Simulation summary

Task: estimate the LAK result for ordered Ba0.8Sr0.2SnO3 (No. 123).
Answer: theoretical bandgap 2.10 eV

Task: estimate the PET-OMat-S (machine-learned potential) result for HgB2CGe (No. 31).
Answer: arithmetic mean of the Voigt and Reuss shear moduli 36.55 GPa and E_VRH 95.74 GPa

Q: What does LDA give for FeCoB2 (No. 38)?
A: The net magnetic moment μ is 0.00 μB per atom.

Task: estimate the CHGNet 0.3.0 (machine-learned potential) result for ordered Mg0.2Zn0.8S (No. 160) (uniaxial [11-20] strain of -1.2%).
Answer: volume per atom 20.7 Å3/atom

Task: estimate the PET-OMat-S (machine-learned potential) result for TiNbRu4RhAl3 (Amm2).
Answer: volume per atom 14.4 Å3/atom

Task: estimate the LDA result for Hf2TaC3 (No. 12).
Answer: N(E) within ~0.4 eV of E_F 0.235 states/eV per atom

Task: estimate the MACE-MPA-0+D3(BJ) (machine-learned potential) result for YGa2AlO6 (No. 146).
Answer: frequency of the lowest Γ-point optical mode (negative values denote imaginary frequencies) 139.0 cm^-1

Q: What does PBE+D3(BJ) give for WPBr (No. 187) (with the lattice vectors of WPCl)?
A: The theoretical bandgap is 0.00 eV.

Task: estimate the PBEsol result for ordered Sn0.5Si0.5O2 (No. 14).
Answer: electron effective mass 0.29 mₑ

Task: estimate the MACE-MPA-0 (machine-learned potential) result for La2AuAl3Si3 (Amm2) (at 1 GPa).
Answer: volume per atom 21.8 Å3/atom

Task: estimate the PBE result for YScSb4 (Amm2).
Answer: N(E) within ~0.2 eV of E_F 0.541 states/eV per atom

Task: estimate the PET-MAD-S 1.6+D3(BJ) (machine-learned potential) result for zinc monoselenide (No. 129) (biaxially strained by +3% in the (001) plane).
Answer: volume per atom 22.3 Å3/atom
Measurements on unstrained ZnSe (F-43m) find a volume of 22.55 Å³/atom (diffraction).